When Ca5Pb2GaBr16 (Cm) is calculated with HSEsol, the calculated VBM–CBM gap is 0.9 eV. We ran HSE06 on dolomite-type SrSn(BO3)2 (R-3) and found that its calculated VBM–CBM gap is 5.8 eV. When Pb2O3 (P21/c) is calculated with G0W0 with spin-orbit coupling, the calculated VBM–CBM gap is 2.2 eV. We ran r²SCAN on AgCd2GaS4 (No. 121) and found that its calculated VBM–CBM gap is 1.4 eV. Experiment gives AgCd2GaS4 (Pmn21) a band gap of 2.15 eV (300 K). We ran HSE06+D3 on ZrSe3 (No. 11) and found that its calculated VBM–CBM gap is 0.7 eV. When it is measured, the optical gap is 1.2 eV (ZrSe3 type, optical absorption). We ran HSE06 with spin-orbit coupling on Bi3SbTe6 (No. 166) and found that its calculated VBM–CBM gap is 0.1 eV. We ran r²SCAN+U on Sc3MoO6 (No. 206) and found that its calculated VBM–CBM gap is 2.9 eV. We ran r²SCAN on Gd2Al3 (Fdd2) and found that its calculated VBM–CBM gap is 0.0 eV. When AlGeTe (No. 166) is calculated with r²SCANh, the calculated VBM–CBM gap is 1.4 eV. We ran HSE06 on GdWO4Cl (No. 12) and found that its calculated VBM–CBM gap is 4.6 eV. When SmNbRu2 (No. 123) is calculated with r²SCAN (remark: 4f levels left out), the calculated VBM–CBM gap is 0.0 eV. We ran r²SCAN+rVV10 on CaAu2In (No. 225) and found that its calculated VBM–CBM gap is 0.0 eV. We ran r²SCAN on Ca3Ni3Ga8 (No. 71) and found that its calculated VBM–CBM gap is 0.0 eV. When Co2InGe (No. 225) is calculated with r²SCAN, the calculated VBM–CBM gap is 0.0 eV. We ran HSE06 on AgCdAlTe3 (No. 9) and found that its calculated VBM–CBM gap is 1.6 eV. When NaCdGeAs2 (No. 2) is calculated with DD-r²SCANH with spin-orbit coupling, the calculated VBM–CBM gap is 1.3 eV. When Ca2ZnO3 (No. 36) is calculated with HSE06, the calculated VBM–CBM gap is 4.1 eV. We ran HSE06 on SrLa9Sn2O18 (No. 147) and found that its calculated VBM–CBM gap is 3.3 eV. When TlNi2Se2 (No. 139) is calculated with r²SCAN, the calculated VBM–CBM gap is 0.0 eV. In experiments on TlNi2Se2 (I4/mmm), the band gap is 0 eV (metallic, no gap). When Ti5Re11 (No. 221) is calculated with r²SCAN, the calculated VBM–CBM gap is 0.0 eV. When Ag2HgSiTeS3 (No. 8) is calculated with HSE06, the calculated VBM–CBM gap is 1.1 eV. We ran HSEsol on Cs16Ag8YSc7Br48 (No. 225) and found that its calculated VBM–CBM gap is 4.1 eV. We ran r²SCAN on olivine-type Cd2GeO4 (Pnma) and found that its calculated VBM–CBM gap is 1.7 eV. In the lab, Cd2GeO4 (Pnma) shows a band gap of 3.15 eV (powder, photoelectrolysis spectra). When CrVO4-III is calculated with HSE06, the calculated VBM–CBM gap is 3.7 eV. In experiments on it, the band gap is 2.62 eV (orthorhombic CrVO4-type (phase III), powder, 300 K, optical absorption).